Calculated properties

Crystal & Symmetry & Case & Theory & Computed band gap [eV] & lab value \\
\hline
N1 Nb1 O2 Sr1 & P4mm & - & DD-r2SCANH & 3.4 & N1 Nb1 O2 Sr1 (perovskite, I4/mcm): band gap = 1.8 eV (powder, UV-vis diffuse reflectance spectroscopy) \\
CoNi3In4 & Im-3m & - & DFT-HSE06 & 0.0 & - \\
Mo1 Te6 V2 & C2/m & -0.75% uniaxial strain along [010] & HSE06+D3(BJ) & 0.0 & - \\
Ag2 Ba1 S2 Se2 Sn1 & C2 & +2% biaxial strain in the (001) plane, other dimensions held & DFT-HSE06 & 1.3 & - \\
Ca1 S4 Se1 Zn4 & R3m & - & DD-RSH-CAM & 3.2 & - \\
Y2CN2O2 & P-3m1 & -3% biaxial strain in the (0001) plane & DFT-r2SCAN & 4.6 & - \\
Ge4 Pd1 Pt3 Ti4 & P-43m & - & DFT-PBEsol & 0.9 & - \\
2H-SiC & - & +2.25% shear strain between [11-20] and [1-100] & DFT-HSE06 & 3.1 & unstrained SiC (2H, P63mc): band gap = 3.3 eV (indirect) \\
Rh3 Zn5 & Cmmm & - & DFT-HSE06 & 0.0 & - \\
YGeTe3 & P-31m & - & r2SCAN+D3(BJ) & 0.9 & - \\
Ag3 Ga1 & Pm-3m & - & DFT-HSE06 & 0.0 & - \\
FrRb2H3 & P-3m1 & - & DD-r2SCANH & 4.8 & - \\
Cd1 Pb3 S3 Se1 & R3m & - & r2SCAN+rVV10+SOC & 0.4 & - \\
Cs3RbSe2 & P-4m2 & at 0.5 GPa & DFT-HSE06 & 2.6 & - \\
Ba1 P2 S8 Ti1 & P-3 & +4.5% biaxial strain in the (0001) plane & vdW-DF-C09 & 0.8 & - \\
Co2IrAl3 & P4/mmm & - & DFT-r2SCAN & 0.0 & - \\